Calculated properties

| Crystal | Space group | Case | experimental value | Theory | Volume [Å³/atom] |
|---|---|---|---|---|---|
| trigonal SnSi2 | P3m1 | - | - | MACE-MPA-0 (machine-learned potential) | 25.0 |
| tetragonal IrCoNiSi6 | I4mm | -1.5% biaxial strain in the (001) plane | - | PET-MAD-S 1.6 (machine-learned potential) | 13.4 |
| LuLaSn6 | P4/mmm | - | - | DFT (r2SCAN) | 26.4 |
| cubic Cs3TlCl6 | Fm-3m | - | - | MACE-MPA-0 (machine-learned potential) | 40.3 |
| Zn4TeSSe2 | P3m1 | -2% biaxial strain in the (0001) plane | - | PET-OMAD-S (machine-learned potential) | 22.3 |
| moissanite-6H (carborundum) | - | +0.5% uniaxial strain along [11-20] | unstrained SiC (6-layer polytype, P63mc): volume 10.36 Å³/atom (diffraction) | WC | 10.5 |
| monoclinic ordered SnS1.5Se0.5 | Cm | +1.5% biaxial strain in the (100) plane | - | PBE+D3 | 24.6 |
| ε-cobalt metal | P4_132 | - | Co (Fm-3m): volume 11.17 Å³/atom (diffraction) | DFT-PBEsol | 10.6 |
| monoclinic PbSi3C2Ge2 | Cm | - | - | MACE-MPA-0 (machine-learned potential) | 18.1 |
| HT-clinoenstatite magnesium metasilicate | - | -1.5% biaxial strain in the (001) plane | unstrained MgSiO3 (Pbca): volume 10.40 Å³/atom (diffraction) | rigid-ion Morse (force field) | 10.8 |
| alpha-titanium | - | - | volume 17.64 Å³/atom (diffraction) | DFT (r2SCAN) | 17.3 |
| 2H-aluminium phosphide | - | - | - | GFN1-xTB (tight binding) | 21.5 |
| WC-type niobium mononitride | - | at 10 GPa | NbN (P-6m2) at ambient pressure: volume 10.44 Å³/atom (diffraction) | DFT-PBE | 10.6 |
| monoclinic ordered GaAs0.25Sb0.5P0.25 | Pm | - | - | DFT-PBE | 26.1 |
| rhombohedral ordered Sn0.5Si3Ge1.5C2 | R3m | - | - | MACE-MPA-0 (machine-learned potential) | 14.7 |
| W (wolfram) | - | - | volume 15.85 Å³/atom (diffraction) | DFT-PBE | 16.2 |